First-principles data

Q: What does HSE06 give for Se substituting for O (site 3 of 5) in Sc2HfSiO7 (Cm) (3.57% Se)?
A: The computed largest E_g near the Fermi energy is 4.968 eV and the computed gap between the highest occupied and lowest unoccupied levels is 4.968 eV.

Q: What does r2SCAN give for the monoclinic PdCo3SiGe3(010) surface (Cm) (t_film = 5.4 Å) (remark: doubtful: the cell's symmetry or starting geometry may have kept it from a lower structure)?
A: The surface formation energy is 1.48 J/m2.

Task: estimate the HISS result for hexagonal Ni2Mo3O8 (P63mc).
Answer: computed gap between the highest occupied and lowest unoccupied levels 3.350 eV and maximum spin magnetic moment on a single atom 1.760 μ_B
In the lab, Ni2Mo3O8 (P63mc) shows an ordered moment of 1.47 μB (hexagonal, polar honeycomb M2Mo3O8 type, single crystal, for Ni, 2 K, single-crystal neutron diffraction).

Task: estimate the r2SCAN+SOC result for Sn_{Se}^{0} in tetragonal LaSnSe (I4/mmm) (30 atoms/cell).
Answer: near-Fermi-level density of states (DOS, window half-width ≈ 0.4 eV) 0.317 states/eV per atom

Task: estimate the SevenNet-0 (machine-learned potential) result for Si_{Ga} (4-fold site) in orthorhombic Ba2CuGa3Ge4 (C222) (1 in every 9 substituted) (remark: doubtful: it relaxed to a cell whose proportions differ from the given one's by over 8%).
Answer: energy of substitution 0.63 eV

Q: What does r2SCAN+rVV10 give for hexagonal Sr2NiCu (P63/mmc)?
A: The formation energy is -0.02 eV atom⁻¹.

Task: estimate the PBEsol result for tetragonal Ta5Rh4Pt (P4/mmm).
Answer: near-Fermi-level density of states (DOS, window half-width ≈ 0.2 eV) 0.712 states/eV per atom

Q: What does PBEsol give for the (11-20) surface of RbLiRuF6 (P312) (10.6 Å film)?
A: The electron affinity χ is 5.92 eV.

Task: estimate the HSE06 result for Sb_{As} in tetragonal LiRaAgAs2 (I-4m2) (1 in every 10 substituted).
Answer: energy of substitution 0.16 eV

Task: estimate the r2SCAN result for the orthorhombic Pt6Ni5P(001) surface (Immm) (t_film = 11.5 Å).
Answer: avg. NN distance r_NN 2.437 Å, extent of the slab's atomic coordinates along the surface normal 10.01 Å and minimum interatomic distance 2.238 Å

Q: What does SCAN give for the monoclinic SbAlTe3(010) surface (P21/m) (t_film = 8.1 Å)?
A: The VBM depth below vacuum is 5.47 eV.

Task: estimate the r2SCAN+SOC result for monoclinic PbSn2HgTe4 (P2/m).
Answer: near-Fermi-level density of states (DOS, window half-width ≈ 0.4 eV) 0.350 states/eV per atom